BaYCuS3 (Cmcm) was studied in HSE, where its magnetization M equals 0.0 Bohr magnetons per atom. Within GGA-PBE, KZn4P3 (R-3m) is found to have an average volume per atom of 20 Å3/atom. Experimentally, it has a volume of 20.19 Å³/atom (200 K, diffraction). Ti2Rh2SnSb (I-42d) was studied in GGA-PBEsol, where its magnetization M equals 0.0 Bohr magnetons per atom. Cs3RbO2 (R3m) was studied in r²SCAN+rVV10, where its E_f equals -1.2 eV/atom. hexagonal antiperovskite Ba3SbN (P63/mmc) was studied in r²SCAN+rVV10, where its average volume per atom equals 33 Å3/atom. Rb4K2Xe3Te3 (I4/mmm) was studied in r²SCAN, where its E_f equals -0.9 eV/atom. Within vdW-DF3-opt2, Sr3CdCl8 (R-3m) is found to have an E_f of -2.3 eV/atom. Within r²SCAN, Ti2GaAl (P4/mmm) is found to have a crystal density of 5.09 g/cc, a decomposition energy (negative if stable) of 7 meV atom⁻¹, a cohesive energy (E_coh) of 4.44 eV/atom and a density of states at the Fermi energy of 0.69 per eV per atom. KRaSeF (P4/nmm) was studied in HSE, where its magnetization M equals 0.0 Bohr magnetons per atom. NiCo2Cl6 (P-3m1) was studied in r²SCAN+U (remark: the magnetic order is undecided), where its largest site-resolved magnetic moment equals 2.67 μB, its magnetic polarization J equals 0.12 T and its FM stabilisation energy against the most favourable competing order equals 0.0 meV per magnetic atom. Within r²SCAN, SrCa2Ga6 (P6/mmm) is found to have a magnetization M of 0.0 Bohr magnetons per atom. RuCl2F2 (P2_1/c) was studied in r²SCAN+rVV10, where its calculated band gap E_g equals 0.8 eV. Within r²SCAN, CrB-type HfNi is found to have a crystal density of 12.32 g/cc, a cohesive energy (E_coh) of 6.01 eV/atom and a density of states at the Fermi energy of 0.561 per eV per atom. hexagonal potassium fluorosilicate (P6_3mc) was studied in HSE, where its calculated band gap E_g equals 10.0 eV. When K2SiF6 (Fm-3m) is measured, the optical gap is 9.6 eV (powder, 7.3 K, exciton peak in synchrotron VUV luminescence excitation spectrum). Within r²SCAN, NiMnO3 (Im-3) is found to have a crystal density of 5.81 g/cc, a decomposition energy (negative if stable) of 299 meV atom⁻¹, a cohesive energy (E_coh) of 4.73 eV/atom and a density of states at the Fermi energy of 0.13 per eV per atom. Sr2Fe2O5 (Pmc2_1) was studied in r²SCAN, where its calculated lowest direct bandgap equals 1.33 eV. As measured, Sr2Fe2O5 (Ima2) has a band gap of 2.0 eV (film, optical transmission edge). TlCrCl3 (C2/c) was studied in r²SCAN+U+rVV10, where its calculated band gap E_g equals 1.6 eV. Within r²SCAN+rVV10, 1T-titanium disulfide is found to have a crystal density of 3.22 g/cc, a decomposition energy (negative if stable) of -27 meV atom⁻¹ and a cohesive energy (E_coh) of 5.20 eV/atom. When it is measured, the density is 3.242 g/cm³ (CdI2 type, single crystal, measured density) and the cohesive energy is 4.94 eV per atom (heats of formation). Eu2AtF3 (P-3m1) was studied in r²SCAN+U, with Eu²⁺ and U = 5 eV, where its band gap calculated using r²SCAN+U with explicit 4f electrons equals 3.36 eV. Within r²SCAN, YNi2Be3 (P6/mmm) is found to have an E_f of -0.3 eV/atom. paraelectric SbSI (Pnma) was studied in HSEsol, where its calculated band gap E_g equals 2.2 eV. When it is measured, the band gap is 1.88 eV. Within GGA-PBE, Sm2Pt2Cd (P4/mbm) is found to have an E_f of -1.0 eV/atom. CdGeO3 (P41) was studied in r²SCAN, where its magnetization M equals 0.0 Bohr magnetons per atom. Within a learned potential, which relaxed it where DFT didn't, AlTiO5H3 (Cm) is found to have a MLFF-relaxed volume of 8.82 Å3/atom, a formation energy (MLIP relaxation, no DFT) of -2.284 eV/atom and an energy relative to competing phases after MLIP-only relaxation of 91 meV atom⁻¹.